When SnNiCu2 [#63] (biaxial ε_∥ = -1%, (001) plane) is calculated with LDA, the density of electronic states g(E) within roughly 0.2 eV on either side of the Fermi level is 0.408 states/eV per atom, the total energy per atom referenced to zero strain is 2.057 meV/atom and the mean in-plane stress σ_∥ (positive = tensile) is -2.416 GPa.
When GaBNP [#187] (biaxial ε_∥ = -1%, (0001) plane) is calculated with PBE+D3(BJ), the harmonic average of the effective mass of holes over crystal directions is 0.224 m₀, the total energy per atom referenced to zero strain is 5.555 meV/atom and the mean in-plane stress σ_∥ (positive = tensile) is -5.796 GPa.
When AlGaIn2Sb4 [#42] (biaxial ε_∥ = +0.75%, (001) plane) is calculated with MACE-MPA-0+D3(BJ) (machine-learned potential), the total energy per atom referenced to zero strain is 0.589 meV/atom and the mean in-plane stress σ_∥ (positive = tensile) is 0.398 GPa.
We ran PBE on zinc silicon nitride (ZnSiN2) [#156] (uniaxial strain ε = -1% along [0001]) and found that its atomic volume is 11 Å³/atom.
When bcc tantalum (biaxial ε_∥ = -1%, (001) plane) is calculated with PBE, the atomic volume is 18 Å³/atom. In the lab, unstrained Ta (Im-3m) shows a volume of 18.06 Å³/atom (diffraction).
We ran r2SCAN on HfFe5La3O14 [#150] and found that its maximum local spin moment is 4.020 μ_B.
When SbNbS4 [I-4] is calculated with PBEsol, the ΔE_f is -0.4 eV/atom.
We ran vdW-DF-C09 on alpha-magnesium hydride [#136] (under an applied pressure of 8 GPa) and found that its atomic volume is 9 Å³/atom. In experiments on MgH2 (P42/mnm) at ambient pressure, the volume is 10.27 Å³/atom (diffraction).
We ran PBE on MoWN2 [#164] (under an applied pressure of 4 GPa) and found that its ΔV/V is -1.075 %.
When thortveitite-type In2Ge2O7 [C2/m] (+2.4% uniaxial strain along [001], other dimensions held) is calculated with PBE+D3, the average electron effective mass is 0.23 m₀.
When ZrSi3C2Ge2 [R3m] (at 12 GPa) is calculated with GFN1-xTB (tight binding), the atomic volume is 15 Å³/atom.
When MnRbCs2O3 [#19] is calculated with PBE+U, the unit-cell edge length a is 8.530 angstrom, the b is 8.822 angstrom and the lattice parameter c is 9.982 angstrom.
When Hf2PbBaO6 [#25] is calculated with PBE, the atomic volume is 15 Å³/atom.
When HfZr2TiS8 [I-42m] is calculated with r2SCAN, the atomic volume is 20 Å³/atom.
When HfZrAs3Se [P4mm] (+2% biaxial strain in the (110) plane) is calculated with r2SCAN, the density of electronic states g(E) within roughly 0.2 eV on either side of the Fermi level is 0.173 states/eV per atom.
We ran r2SCAN on SrCaRu2O6 [I-42m] (-1% uniaxial strain along [100]) and found that its density of electronic states g(E) within roughly 0.2 eV on either side of the Fermi level is 0.830 states/eV per atom, its total energy per atom referenced to zero strain is 0.667 meV/atom and its applied uniaxial stress (σ > 0 for tension) is -1.441 GPa.
When Al2AsSb [R3m] is calculated with MACE-MPA-0 (machine-learned potential), the total energy with respect to the P-4m2-ordered phase is 0.807 meV/atom.
When NaH4N3C3O4 [#2] (uniaxial strain ε = +1% along [001]) is calculated with PBE+D3(BJ), the total energy per atom referenced to zero strain is 0.191 meV/atom and the applied uniaxial stress (σ > 0 for tension) is 0.821 GPa.
When FeNi [#166] (uniaxial strain ε = +2% along [11-20]) is calculated with r2SCAN, the density of electronic states g(E) within roughly 0.2 eV on either side of the Fermi level is 0.865 states/eV per atom, the mean Fermi speed is 3.767 10⁵ m/s, the spin polarisation of the electronic states near the Fermi level is -69.09 % and the maximum local spin moment is 2.789 μ_B. Experimentally, unstrained FeNi (alloy, Fm-3m) has an ordered moment of 2.6 μB (for Fe, neutron diffuse scattering).
When mercury sulfide (HgS) [#194] is calculated with HSEsol, the computed bandgap is 0.0 eV. Measurements on HgS (P3121) find a band gap of 2.1 eV (red form).
We ran PBE on PdZrSi2 [#123] (remark: without LO-TO splitting) and found that its ω_max(Γ) is 320 cm-1.
When Zr2TaC3 [#139] is calculated with revTPSS (remark: doubtful: it includes the strain energy of another functional's geometry), the ΔE_f is -0.9 eV/atom.
When ZnAl2ZrN4 [Pm] is calculated with PBEsol, the computed smallest direct gap is 2.472 eV.
When zinc-blende gallium nitride [#216] (biaxial ε_∥ = +0.75%, (001) plane) is calculated with LDA, the computed smallest direct gap is 1.463 eV. In experiments on unstrained GaN (zincblende, F-43m), the band gap is 3.3 eV (low temperature).
When PbSrSn2O6 [I-42m] is calculated with PBE, the unit-cell edge length a is 5.750 angstrom, the lattice parameter c is 8.369 angstrom, the density ρ is 7.540 g/cm³, the mean nearest-neighbour distance is 2.193 angstrom and the smallest separation between any lead atom and another atom is 2.646 angstrom.
When Au2BrF [I41md] is calculated with PBE+D3(BJ), the ΔE_f is -0.3 eV/atom.
When Co6MoTi [#123] is calculated with PBE, the ΔE_f is -0.2 eV/atom.
When TiHfB4 [#191] (uniaxial strain ε = +2.4% along [0001]) is calculated with r2SCAN, the computed bandgap is 0.0 eV.
We ran rev-vdW-DF2 on ZrTi3O8 [P-4m2] (-1.2% biaxial strain in the (110) plane) and found that its average electron effective mass is 0.63 m₀.
We ran MACE-MPA-0 (machine-learned potential) on LaScAl2O6 [P-3m1] (remark: without LO-TO splitting) and found that its ω_max(Γ) is 786 cm-1.
We ran PET-OMat-S (machine-learned potential) on Cu2In2SSe3 [C2] and found that its ΔE_f is -0.4 eV/atom.
We ran r2SCAN on SnAuSc2 [#216] and found that its density of electronic states g(E) within roughly 0.2 eV on either side of the Fermi level is 1.846 states/eV per atom and its mean Fermi speed is 1.470 10⁵ m/s.